## Ta4SeS11 in Pm, #6, biaxial ε∥ = -2%, (010) plane
rev-vdW-DF2 results
remark: doubtful: the gap is so narrow that the bands may be crossed or inverted
calculated Eg: 0.1 eV

## ScTe in P6_3/mmc, #194, +1.5% biaxial (10-10) strain at constant perpendicular cell length
DFT (PBEsol) results
calculated Eg: 0.0 eV

## C4H3N3 in Pc, #7
r2SCAN+D3(BJ) results
average volume per atom: 10 Å³ per atom
expt.: volume = 10.74 Å³/atom (158 K, diffraction)

## ZrMn2Cd3 in P4/mmm, #123
optB88-vdW results
total magnetic moment per atom: 0.0 μB per atom

## In4AsSb3 in I-42m
DFT (PBEsol) results
average volume per atom: 33 Å³ per atom

## WPt3S8 in C2/m, #12
rVV10 results
ΔHf: -0.4 eV atom⁻¹

## C18H12Br4 in P-1, #2, biaxial ε∥ = -1.2%, (001) plane
HSE06+D3 results
a-axis lattice constant: 7.244 Å
lattice constant b: 7.445 Å
lattice parameter c: 9.010 Å
crystal density: 2.071 g/cm^3
average nearest-neighbor distance: 1.232 Å
smallest first-neighbour distance of hydrogen: 1.080 Å

## HfMoS2Te2 in P-6m2, #187
DFT-LDA results
average volume per atom: 21 Å³ per atom

## inverse spinel Mg2TiO4 in Imma
rigid-ion Morse (force field) results
average volume per atom: 11 Å³ per atom

## Ca2HfTiO6 in I4/m, #87, pressure: 6 GPa
r2SCAN meta-GGA results
remark: doubtful
electron band mass: 1.05 mₑ

## Cd4MgHgBe2Te8 in Imm2, #44, [001]–[010] shear strain: +2.4%
DFT (PBEsol) results
reciprocal of the direction-averaged inverse hole effective mass: 0.201 mₑ
energy difference ΔE with respect to the unstrained lattice: 1.285 meV atom⁻¹
σ_shear: 0.557 GPa

## C4H16B5NO11 in P1, #1, biaxial ε∥ = -1.5%, (001) plane
HSE12 results
remark: doubtful
reciprocal of the direction-averaged inverse hole effective mass: 6.621 mₑ

## Pb3CdS2Se2 in R3m, #160, -2.25% biaxial (11-20) strain at constant perpendicular cell length
HSE12s results
calculated Eg: 0.8 eV

## HfRu5Si4 in P4/mmm, #123
DFT (PBEsol) results
N(E) within ~0.2 eV of EF: 0.262 states/eV per atom

## Cr3Ir in Pm-3n, +1.5% biaxial strain in the (001) plane
PET-OMat-S (machine-learned potential) results
energy difference ΔE with respect to the unstrained lattice: 7.676 meV atom⁻¹
mean in-plane stress σ∥ (positive = tensile): 6.322 GPa

## Sn5C3Si2 in Imm2, #44
r2SCAN meta-GGA results
ΔHf: 1.0 eV atom⁻¹

## Cu3Ga3Se4Te2 in Cm, #8
rVV10 results
ΔHf: -0.2 eV atom⁻¹

## C6H12Cl2HgN4Te3 in P-1, #2
DFT-LDA results
remark: doubtful: it includes the strain energy of another functional's geometry
ΔHf: -0.2 eV atom⁻¹

## Rh4Sb4SeS3 in R3, #146, biaxial ε∥ = +3%, (0001) plane
SevenNet-l3i5 (machine-learned potential) results
energy difference ΔE with respect to the unstrained lattice: 14.03 meV atom⁻¹
mean in-plane stress σ∥ (positive = tensile): 3.789 GPa

## CsPb2F5 in I4/mmm
DFT-LDA results
remark: doubtful: it includes the strain energy of another functional's geometry
ΔHf: -2.6 eV atom⁻¹

## Bi2S3 in P31c, #159, biaxial ε∥ = +1.6%, (0001) plane
HSE06 hybrid DFT results
remark: doubtful: two programs disagree under PBEsol
maximum first-shell S–neighbour separation r_max: 2.962 Å

## HgZnSeTe in P-4m2, #115
PET-OMat-S (machine-learned potential) results
average volume per atom: 30 Å³ per atom

## Y3TaO7 in Cmcm, #63
GW (G0W0 from r2SCAN) results
calculated Eg: 5.5 eV

## SrPdCuAsSb in P4/nmm, #129
optB88-vdW results
remark: doubtful
N(E) within ~0.2 eV of EF: 0.408 states/eV per atom

## TiNiAl2 in P4/mmm, #123
r2SCAN+rVV10 results
remark: doubtful: it includes the strain energy of another functional's geometry
ΔHf: -0.6 eV atom⁻¹

## Co2NiSn in P4/mmm, #123, with the lattice vectors of Pd2NiSn
GAM results
N(E) within ~0.2 eV of EF: 2.047 states/eV per atom
mean carrier speed at the Fermi energy: 1.622 10⁵ m/s
degree of spin polarisation around EF: -77.36 %
highest spin magnetic moment among all atomic sites: 1.809 Bohr magnetons

## CoPt2Ni8 in C2/m, #12, biaxial ε∥ = -1%, (010) plane
EAM (force field) results
energy difference ΔE with respect to the unstrained lattice: 1.396 meV atom⁻¹
mean in-plane stress σ∥ (positive = tensile): -2.012 GPa

## AgNi3Au3In3 in P3m1
r2SCAN meta-GGA results
crystal density: 11.52 g/cm^3
average nearest-neighbor distance: 2.584 Å
a-axis lattice constant: 4.330 Å
lattice parameter c: 10.83 Å
Ag-site bond length averaged over the 11 nearest neighbours: 2.845 Å

## C2H10N2OSe3W in P2_1/c, #14
PET-OMat-S+D3(BJ) (machine-learned potential) results
remark: doubtful: it relaxed to a cell whose proportions differ from the given one's by over 8%
bulk elastic modulus: 20 GPa

## Ti3S5Se in R3, #146
DFT-LDA results
calculated Eg: 0.0 eV

## Sr3ZnS4 in P4/mmm, #123
DFT (PBEsol) results
θD from the mean sound velocity: 330.3 K

## TiMnIrRu in P4/nmm, #129
DFT (PBEsol) results
average volume per atom: 14 Å³ per atom